Relaxed structures from a DFT study of Fe on Al's site in LaAlO3 (R-3c)

They can include metastable forms and reference structures, such as a clean host or a free molecule. Learned potentials proposed many of the starting structures, and made any amorphous part.

A periodic cell (Al15FeLa16O48, charge -3, net moment 2 μB), relaxed in DD-RSH-CAM:
80
Lattice="-5.3688 3.0997 8.7405 -5.3688 -3.0997 -8.7405 0 -6.1993 8.7405" pbc="T T T"
La -5.369 -3.094 -5.549
O -5.261 -4.643 -3.297
O -6.748 -2.407 -3.3
O -4.067 -2.238 -3.278
Al -5.367 -3.1 -2.206
La -5.372 -6.216 -1.084
O -6.662 -3.972 -1.122
O -3.982 -3.785 -1.103
O -5.484 -1.558 -1.103
La -8.06 -1.548 -1.088
La -2.677 -1.542 -1.089
O -5.198 -7.624 1.133
O -6.761 -5.512 1.064
O -4.063 -5.273 1.117
O -7.9 -3.127 1.097
La -5.367 -3.098 1.075
O -2.564 -3.098 1.064
O -9.366 -0.964 1.129
O -4.117 -0.879 1.096
O -6.753 -0.672 1.085
O -1.511 -0.688 1.144
Al -5.363 -6.165 2.194
Al -8.027 -1.568 2.192
Al -2.712 -1.562 2.19
O -6.675 -7.078 3.248
O -3.977 -6.851 3.312
La -8.072 -4.666 3.269
La -2.662 -4.655 3.268
O -5.513 -4.647 3.278
O -9.324 -2.441 3.29
O -3.972 -2.448 3.26
O -6.646 -2.214 3.28
O -1.284 -2.238 3.266
O -8.171 0.007 3.266
La -5.372 0.022 3.266
O -2.827 -0.016 3.305
Al -5.369 -3.101 4.361
O -7.91 -6.185 5.415
O -4.091 -3.983 5.445
O -1.412 -3.757 5.432
O -5.226 -1.554 5.444
O -6.76 0.651 5.408
La -5.363 -6.223 5.455
O -2.565 -6.205 5.455
O -9.45 -3.96 5.455
O -6.764 -3.75 5.465
La -8.076 -1.544 5.454
La -2.664 -1.534 5.452
O -4.062 0.877 5.471
Al -8.025 -4.64 6.532
Al -2.71 -4.63 6.53
Al -5.374 -0.035 6.527
O -9.227 -5.513 7.577
O -3.987 -5.525 7.636
O -6.619 -5.318 7.626
O -1.371 -5.238 7.59
La -5.369 -3.1 7.65
O -2.838 -3.072 7.623
O -6.675 -0.926 7.602
O -5.538 1.425 7.585
O -8.173 -3.1 7.655
O -3.975 -0.689 7.655
Al -5.369 -6.2 8.731
Al -8.052 -1.55 8.731
Al -2.683 -1.55 8.731
Fe -5.369 3.097 8.73
La -8.062 -4.655 9.81
La -2.674 -4.653 9.808
O -5.253 -4.641 9.823
O -6.755 -2.416 9.822
O -4.074 -2.23 9.841
La -5.366 0.013 9.805
Al -5.37 -3.098 10.927
O -6.669 -3.964 11.997
O -3.989 -3.795 12.018
O -5.476 -1.556 12.017
Al -8.052 -4.649 13.101
Al -2.684 -4.65 13.101
Al -5.368 -0.001 13.101
La -5.367 -3.104 14.269

A periodic cell (Al15FeLa16O48, charge +3, net moment 4 μB), relaxed in DD-RSH-CAM:
80
Lattice="-5.3688 3.0997 8.7405 -5.3688 -3.0997 -8.7405 0 -6.1993 8.7405" pbc="T T T"
La -5.364 -3.097 -5.413
Al -5.37 -6.188 -4.373
Al -2.696 -1.561 -4.374
O -5.244 -4.635 -3.284
O -6.793 -2.437 -3.27
O -4.104 -2.202 -3.289
Al -5.365 -3.097 -2.19
La -2.748 -1.545 -1.15
La -5.391 -6.126 -1.12
O -6.66 -3.978 -1.089
O -3.964 -3.77 -1.099
La -7.984 -1.646 -1.088
O -5.483 -1.542 -1.105
Fe -0.04 -0.047 0.002
O -5.114 -7.788 0.986
O -9.508 -0.923 1.044
O -6.76 -5.577 1.084
O -4.095 -5.253 1.127
O -7.931 -3.113 1.115
La -5.403 -3.083 1.104
O -2.573 -3.11 1.089
O -4.14 -0.917 1.125
O -6.82 -0.654 1.057
O -1.513 -0.636 1.118
Al -5.371 -6.127 2.229
Al -8.016 -1.551 2.206
Al -2.704 -1.479 2.238
O -3.909 -2.524 3.213
O -6.647 -7.096 3.291
O -3.971 -6.853 3.263
La -2.664 -4.697 3.334
La -8.066 -4.632 3.28
O -5.553 -4.644 3.303
O -9.318 -2.423 3.263
O -6.608 -2.175 3.266
O -1.264 -2.186 3.266
O -8.205 0.002 3.256
La -5.382 0.015 3.29
O -2.872 -0.006 3.323
Al -5.377 -3.109 4.37
Al -2.713 1.515 4.38
O -9.453 -3.968 5.446
O -6.791 -3.708 5.449
La -8.078 -1.535 5.438
O -7.955 -6.185 5.541
La -5.357 -6.204 5.482
O -2.561 -6.201 5.476
O -4.113 -4.005 5.467
O -1.42 -3.759 5.465
O -5.211 -1.555 5.463
La -2.676 -1.561 5.466
O -6.796 0.635 5.468
O -4.113 0.915 5.495
Al -7.985 -4.56 6.532
Al -2.713 -4.629 6.538
Al -5.37 -0.012 6.545
O -9.199 -5.694 7.425
O -1.178 -5.279 7.631
O -6.566 -5.243 7.624
O -2.811 -3.107 7.646
O -3.9 -5.543 7.683
O -8.232 -3.136 7.673
La -5.337 -3.093 7.654
O -6.674 -0.857 7.722
O -3.978 -0.658 7.671
O -5.584 1.553 7.661
Al -5.362 -6.195 8.746
Al -8.083 -1.628 8.716
Al -2.681 -1.572 8.748
O -6.782 -2.449 9.836
O -4.081 -2.224 9.842
O -5.232 -4.654 9.862
La -7.966 -4.645 9.869
La -2.739 -4.62 9.855
La -5.301 -0.065 9.87
Al -5.366 -3.1 10.933
O -6.655 -3.989 12.025
O -3.954 -3.738 12.047
O -5.505 -1.542 12.009
La -5.374 -3.094 14.153

A periodic cell (Al15FeLa16O48, charge -1), relaxed in DD-RSH-CAM:
80
Lattice="-5.3688 3.0997 8.7405 -5.3688 -3.0997 -8.7405 0 -6.1993 8.7405" pbc="T T T"
La -5.369 -3.095 -5.52
Al -2.685 -1.55 -4.369
O -5.186 -4.641 -3.285
O -6.799 -2.478 -3.276
O -4.112 -2.161 -3.266
Al -5.369 -3.099 -2.184
La -5.377 -6.236 -1.075
O -6.616 -4.055 -1.1
O -3.93 -3.702 -1.089
O -5.578 -1.557 -1.083
La -8.085 -1.523 -1.074
La -2.646 -1.532 -1.076
Al -2.685 -4.649 0.001
Al -5.37 0 0.001
Fe 0 0 0.001
O -5.165 -7.674 1.13
O -6.812 -5.582 1.092
O -4.114 -5.232 1.111
O -7.846 -3.105 1.093
La -5.373 -3.104 1.08
O -2.488 -3.1 1.084
O -9.438 -0.985 1.139
O -4.14 -0.946 1.101
O -6.795 -0.598 1.102
O -1.501 -0.626 1.145
Al -5.37 -6.18 2.198
Al -8.038 -1.558 2.199
Al -2.7 -1.56 2.198
O -6.631 -7.144 3.271
O -3.936 -6.8 3.3
La -8.066 -4.66 3.274
O -5.575 -4.654 3.288
La -2.666 -4.654 3.274
O -9.292 -2.503 3.292
O -3.933 -2.506 3.271
O -6.611 -2.155 3.279
O -1.244 -2.171 3.278
O -8.246 -0.002 3.289
La -5.372 0.022 3.274
O -2.889 -0.016 3.308
Al -5.369 -3.1 4.372
Al -0.001 -3.1 4.371
Al -2.685 1.55 4.371
O -7.85 -6.184 5.435
O -6.803 0.599 5.443
La -5.368 -6.221 5.468
O -2.494 -6.199 5.453
O -9.494 -4.028 5.464
O -4.127 -4.045 5.463
O -6.807 -3.693 5.472
O -1.448 -3.696 5.45
La -8.073 -1.546 5.467
O -5.164 -1.544 5.455
La -2.673 -1.54 5.469
O -4.108 0.945 5.471
Al -8.039 -4.639 6.545
Al -2.701 -4.642 6.544
Al -5.368 -0.019 6.544
O -9.238 -5.574 7.596
O -3.944 -5.603 7.641
O -6.599 -5.254 7.642
O -1.302 -5.217 7.605
O -2.894 -3.095 7.649
O -6.625 -0.967 7.63
O -5.575 1.474 7.613
O -8.251 -3.098 7.657
La -5.366 -3.096 7.662
O -3.927 -0.618 7.65
Al -2.685 -1.55 8.741
La -8.094 -4.669 9.817
La -2.656 -4.676 9.817
O -5.162 -4.642 9.826
O -6.809 -2.499 9.831
O -4.123 -2.145 9.842
La -5.363 0.034 9.817
Al -5.37 -3.101 10.927
O -6.627 -4.039 12.007
O -3.94 -3.722 12.019
O -5.553 -1.558 12.027
La -5.371 -3.104 14.262

A periodic cell (Al15FeLa16O48, charge -1, net moment 4 μB), relaxed in DD-RSH-CAM:
80
Lattice="-5.3688 3.0997 8.7405 -5.3688 -3.0997 -8.7405 0 -6.1993 8.7405" pbc="T T T"
La -5.377 -3.098 -5.528
Al -2.685 -1.55 -4.369
O -5.187 -4.639 -3.287
O -6.795 -2.473 -3.276
O -4.109 -2.161 -3.264
Al -5.366 -3.098 -2.194
La -5.369 -6.196 -1.076
O -6.619 -4.044 -1.106
O -3.938 -3.715 -1.095
La -8.051 -1.551 -1.081
O -5.562 -1.56 -1.087
La -2.675 -1.547 -1.07
Al -2.685 -4.649 0.001
Al -5.37 0 0.001
Fe -0.001 0 0.001
O -5.11 -7.619 1.139
O -6.808 -5.585 1.081
O -4.106 -5.197 1.129
O -7.827 -3.124 1.104
La -5.372 -3.101 1.091
O -2.481 -3.09 1.068
O -9.432 -1.047 1.146
O -4.175 -0.952 1.12
O -6.811 -0.595 1.085
O -1.576 -0.596 1.172
Al -5.363 -6.168 2.203
Al -8.037 -1.57 2.199
Al -2.717 -1.559 2.205
O -6.633 -7.165 3.251
O -3.935 -6.777 3.325
La -8.067 -4.664 3.279
O -5.592 -4.654 3.294
La -2.662 -4.654 3.28
O -9.279 -2.519 3.308
O -3.929 -2.527 3.273
O -1.236 -2.168 3.266
O -6.604 -2.145 3.28
O -8.263 0.005 3.272
La -5.379 0.022 3.279
O -2.918 -0.028 3.341
Al -5.369 -3.1 4.371
Al -0.001 -3.1 4.371
Al -2.685 1.55 4.371
O -7.822 -6.172 5.402
O -1.46 -3.682 5.434
O -5.147 -1.546 5.448
O -6.805 0.577 5.418
La -5.361 -6.222 5.464
O -2.477 -6.205 5.47
O -4.135 -4.055 5.463
O -9.503 -4.032 5.476
O -6.81 -3.673 5.47
La -8.077 -1.546 5.462
La -2.672 -1.536 5.463
O -4.106 0.966 5.491
Al -8.022 -4.641 6.537
Al -2.702 -4.631 6.543
Al -5.376 -0.031 6.54
O -9.163 -5.604 7.57
O -6.564 -5.248 7.622
O -1.308 -5.154 7.597
O -2.912 -3.077 7.639
O -6.633 -1.003 7.613
O -5.63 1.419 7.604
O -3.928 -5.605 7.658
O -8.258 -3.109 7.675
La -5.367 -3.099 7.651
O -3.931 -0.615 7.661
Al -2.685 -1.55 8.741
La -8.066 -4.653 9.811
O -5.177 -4.639 9.829
La -2.688 -4.649 9.824
O -6.801 -2.485 9.837
O -4.12 -2.156 9.848
La -5.37 -0.004 9.818
Al -5.373 -3.102 10.936
O -6.631 -4.038 12.006
O -3.944 -3.727 12.018
O -5.552 -1.561 12.029
La -5.363 -3.102 14.27

A periodic cell (Al15FeLa16O48, charge +3, net moment 4 μB), relaxed in HSE06:
80
Lattice="-5.3688 3.0997 8.7405 -5.3688 -3.0997 -8.7405 0 -6.1993 8.7405" pbc="T T T"
La -5.362 -3.086 -5.421
O -5.234 -4.647 -3.282
O -6.783 -2.443 -3.272
O -4.094 -2.198 -3.275
Al -5.364 -3.1 -2.185
La -5.367 -6.152 -1.109
O -6.643 -3.993 -1.09
O -3.948 -3.766 -1.097
La -8.001 -1.577 -1.109
O -5.495 -1.554 -1.088
La -2.75 -1.545 -1.126
Al -2.715 -4.694 0.003
Al -5.367 -0.003 0.002
Fe -0.002 -0.004 -0.002
O -5.18 -7.808 1.043
O -6.778 -5.567 1.086
O -4.114 -5.298 1.105
O -7.922 -3.087 1.095
La -5.393 -3.099 1.083
O -2.538 -3.094 1.088
O -9.549 -0.91 1.066
O -4.089 -0.909 1.101
O -6.805 -0.649 1.082
O -1.404 -0.571 1.064
Al -5.378 -6.15 2.218
Al -8.004 -1.567 2.22
Al -2.69 -1.524 2.211
O -1.254 -2.178 3.247
O -6.63 -7.116 3.255
O -3.963 -6.852 3.267
La -8.061 -4.654 3.285
La -2.666 -4.688 3.302
O -5.539 -4.643 3.287
O -9.309 -2.452 3.274
O -3.935 -2.463 3.284
O -6.603 -2.182 3.277
O -8.209 -0.008 3.267
La -5.37 0.025 3.265
O -2.836 -0.004 3.283
Al -8.054 -7.745 4.371
Al -5.395 -3.13 4.375
Al 0 -3.098 4.37
Al -8.052 1.545 4.372
La -8.077 -1.541 5.446
O -7.905 -6.183 5.464
La -5.384 -6.213 5.461
O -2.527 -6.196 5.477
O -9.483 -4.015 5.484
O -4.125 -4.016 5.456
O -6.797 -3.709 5.468
O -1.428 -3.748 5.464
O -5.21 -1.56 5.464
La -2.644 -1.55 5.481
O -6.774 0.641 5.473
O -4.106 0.922 5.481
Al -8.022 -4.622 6.526
Al -2.729 -4.633 6.523
Al -5.345 0.005 6.533
O -6.647 -5.3 7.641
O -2.828 -3.109 7.642
O -3.961 -0.628 7.648
O -9.357 -5.645 7.678
O -3.938 -5.544 7.656
O -1.198 -5.294 7.674
O -8.221 -3.132 7.665
La -5.35 -3.13 7.664
O -6.632 -0.887 7.657
O -5.572 1.591 7.691
Al -2.685 -1.549 8.74
O -5.236 -4.651 9.834
La -8.005 -4.645 9.848
O -6.787 -2.446 9.829
O -4.097 -2.206 9.829
La -2.723 -4.609 9.85
La -5.34 -0.059 9.871
Al -5.372 -3.102 10.927
O -6.647 -3.997 12.017
O -3.955 -3.747 12.016
O -5.517 -1.548 12.017
La -5.364 -3.096 14.164

A periodic cell (Al15FeLa16O48, charge +1, net moment 4 μB), relaxed in HSE06 with forces of up to 0.14 eV/Å left:
80
Lattice="-5.3688 3.0997 8.7405 -5.3688 -3.0997 -8.7405 0 -6.1993 8.7405" pbc="T T T"
La -5.364 -3.086 -5.436
Al -2.685 -1.55 -4.369
O -5.193 -4.641 -3.288
O -6.79 -2.464 -3.282
O -4.106 -2.167 -3.261
Al -5.37 -3.1 -2.186
La -5.377 -6.161 -1.097
O -6.643 -4.017 -1.109
O -3.952 -3.74 -1.091
La -8.024 -1.589 -1.09
O -5.543 -1.558 -1.082
La -2.723 -1.563 -1.114
Al -2.685 -4.649 0.001
Al -5.37 0 0.001
Fe -0.001 -0.001 0.001
O -5.131 -7.709 1.113
O -6.784 -5.581 1.074
O -4.097 -5.228 1.132
O -7.856 -3.107 1.1
La -5.37 -3.097 1.099
O -2.472 -3.057 1.057
O -9.47 -0.983 1.105
O -4.077 -0.914 1.083
O -6.781 -0.625 1.111
O -1.377 -0.544 1.072
Al -5.365 -6.169 2.204
Al -8.032 -1.564 2.206
Al -2.708 -1.576 2.207
O -1.241 -2.159 3.245
O -6.633 -7.118 3.274
O -3.947 -6.807 3.305
La -8.057 -4.652 3.278
La -2.682 -4.656 3.287
O -5.576 -4.644 3.289
O -9.292 -2.503 3.293
O -3.941 -2.5 3.263
O -6.616 -2.162 3.294
O -8.251 -0.001 3.275
La -5.366 0.001 3.28
O -2.846 -0.01 3.261
Al -5.37 -3.1 4.371
Al -0.001 -3.1 4.371
Al -2.685 1.55 4.371
O -4.124 -4.038 5.448
O -1.447 -3.698 5.449
O -6.792 0.607 5.437
O -7.893 -6.19 5.481
La -5.374 -6.2 5.462
O -2.488 -6.199 5.467
O -9.498 -4.041 5.497
O -6.799 -3.699 5.48
O -5.164 -1.556 5.453
La -8.058 -1.542 5.455
La -2.682 -1.548 5.464
O -4.106 0.918 5.469
Al -8.031 -4.624 6.536
Al -2.708 -4.636 6.536
Al -5.374 -0.03 6.538
O -3.958 -5.575 7.631
O -1.269 -5.217 7.637
La -5.368 -3.104 7.643
O -2.883 -3.093 7.642
O -6.641 -0.973 7.611
O -5.609 1.509 7.629
O -9.363 -5.656 7.67
O -6.662 -5.286 7.66
O -8.266 -3.143 7.685
O -3.955 -0.619 7.669
Al -2.685 -1.55 8.741
O -5.196 -4.642 9.824
La -2.717 -4.61 9.833
O -6.787 -2.459 9.833
La -5.363 -0.037 9.84
La -8.016 -4.639 9.856
O -4.097 -2.182 9.851
Al -5.369 -3.1 10.929
O -6.634 -4.032 12.003
O -3.949 -3.736 12.024
O -5.547 -1.559 12.031
La -5.374 -3.116 14.178

A periodic cell (Al15FeLa16O48, charge +1, net moment 2 μB), relaxed in DD-RSH-CAM:
80
Lattice="-5.3688 3.0997 8.7405 -5.3688 -3.0997 -8.7405 0 -6.1993 8.7405" pbc="T T T"
La -5.367 -3.09 -5.446
Al -2.685 -1.55 -4.369
O -5.201 -4.643 -3.287
O -6.789 -2.46 -3.28
O -4.101 -2.176 -3.265
Al -5.37 -3.1 -2.186
La -5.367 -6.17 -1.096
O -6.642 -4.017 -1.105
O -3.951 -3.743 -1.091
La -8.031 -1.574 -1.094
O -5.533 -1.557 -1.082
La -2.71 -1.557 -1.105
Al -2.685 -4.65 0.001
Al -5.37 0 0.001
Fe -0.001 0 0.001
O -5.162 -7.768 1.082
O -6.783 -5.573 1.083
O -4.105 -5.267 1.113
O -7.879 -3.093 1.091
La -5.372 -3.102 1.098
O -2.5 -3.072 1.073
O -9.506 -0.941 1.074
O -4.089 -0.912 1.09
O -6.793 -0.627 1.104
O -1.377 -0.57 1.071
Al -5.372 -6.177 2.201
Al -8.033 -1.559 2.202
Al -2.705 -1.569 2.203
O -6.633 -7.12 3.265
O -3.953 -6.829 3.284
O -5.555 -4.652 3.288
La -2.684 -4.654 3.282
La -8.055 -4.646 3.28
O -9.311 -2.477 3.271
O -3.946 -2.488 3.266
O -6.623 -2.176 3.284
O -1.257 -2.174 3.262
O -8.233 -0.008 3.279
La -5.362 0.002 3.282
O -2.845 -0.011 3.272
Al -5.37 -3.1 4.371
Al -0.001 -3.1 4.371
Al -2.685 1.55 4.371
O -7.895 -6.189 5.471
La -5.376 -6.202 5.461
O -2.507 -6.193 5.464
O -9.483 -4.026 5.48
O -4.116 -4.024 5.458
O -6.793 -3.713 5.476
O -1.429 -3.721 5.471
La -2.686 -1.551 5.462
La -8.053 -1.548 5.461
O -5.184 -1.548 5.454
O -6.786 0.629 5.458
O -4.107 0.922 5.477
Al -8.035 -4.63 6.539
Al -2.706 -4.642 6.54
Al -5.367 -0.024 6.541
O -3.947 -5.571 7.639
La -5.37 -3.096 7.643
O -6.634 -0.932 7.629
O -9.362 -5.631 7.672
O -6.651 -5.288 7.652
O -1.233 -5.259 7.669
O -8.24 -3.127 7.67
O -2.861 -3.108 7.651
O -3.956 -0.627 7.66
O -5.577 1.567 7.661
Al -2.685 -1.55 8.741
La -8.03 -4.641 9.847
O -5.206 -4.642 9.824
La -2.706 -4.629 9.837
O -6.787 -2.457 9.833
O -4.096 -2.184 9.847
La -5.371 -0.031 9.838
Al -5.37 -3.1 10.928
O -6.637 -4.025 12.007
O -3.95 -3.739 12.023
O -5.538 -1.557 12.029
La -5.375 -3.108 14.188

A periodic cell (Al15FeLa16O48, charge +1, net moment 4 μB), relaxed in DD-RSH-CAM:
80
Lattice="-5.3688 3.0997 8.7405 -5.3688 -3.0997 -8.7405 0 -6.1993 8.7405" pbc="T T T"
La -5.365 -3.085 -5.433
Al -2.685 -1.55 -4.369
O -5.201 -4.64 -3.287
O -6.789 -2.46 -3.281
O -4.103 -2.176 -3.262
Al -5.37 -3.1 -2.186
La -5.372 -6.157 -1.099
O -6.644 -4.013 -1.108
O -3.955 -3.743 -1.092
La -8.019 -1.59 -1.093
O -5.534 -1.558 -1.083
La -2.723 -1.562 -1.113
Al -2.685 -4.65 0.001
Al -5.37 0 0.001
Fe -0.001 0 0.001
O -5.139 -7.709 1.113
O -6.784 -5.573 1.077
O -4.095 -5.239 1.125
O -7.865 -3.108 1.1
La -5.372 -3.103 1.099
O -2.486 -3.063 1.064
O -9.469 -0.979 1.109
O -4.084 -0.914 1.089
O -6.781 -0.629 1.106
O -1.399 -0.55 1.089
Al -5.364 -6.173 2.201
Al -8.036 -1.563 2.203
Al -2.716 -1.582 2.212
O -6.637 -7.115 3.274
O -3.948 -6.813 3.304
La -2.682 -4.657 3.286
La -8.053 -4.649 3.278
O -5.561 -4.647 3.289
O -9.301 -2.493 3.291
O -3.947 -2.491 3.267
O -6.622 -2.171 3.289
O -1.249 -2.168 3.252
O -8.238 -0.002 3.278
La -5.366 0.002 3.281
O -2.842 -0.013 3.266
Al -5.37 -3.1 4.371
Al -0.001 -3.1 4.371
Al -2.685 1.549 4.371
O -6.791 0.613 5.438
O -7.897 -6.188 5.476
La -5.373 -6.202 5.461
O -2.501 -6.198 5.465
O -9.49 -4.032 5.491
O -4.117 -4.029 5.453
O -6.792 -3.709 5.475
O -1.439 -3.706 5.451
O -5.178 -1.552 5.453
La -8.057 -1.545 5.457
La -2.686 -1.55 5.465
O -4.102 0.915 5.468
Al -8.024 -4.618 6.531
Al -2.703 -4.637 6.539
Al -5.375 -0.027 6.541
O -3.958 -5.571 7.636
O -1.27 -5.221 7.633
La -5.368 -3.097 7.643
O -2.874 -3.092 7.643
O -6.645 -0.96 7.617
O -5.6 1.51 7.629
O -9.34 -5.65 7.653
O -6.655 -5.286 7.654
O -8.253 -3.137 7.678
O -3.956 -0.627 7.665
Al -2.685 -1.55 8.741
O -5.205 -4.642 9.825
La -2.719 -4.611 9.835
O -6.785 -2.456 9.834
La -5.367 -0.043 9.841
La -8.016 -4.637 9.855
O -4.095 -2.188 9.85
Al -5.37 -3.1 10.929
O -6.637 -4.024 12.005
O -3.95 -3.74 12.023
O -5.538 -1.56 12.029
La -5.375 -3.114 14.175
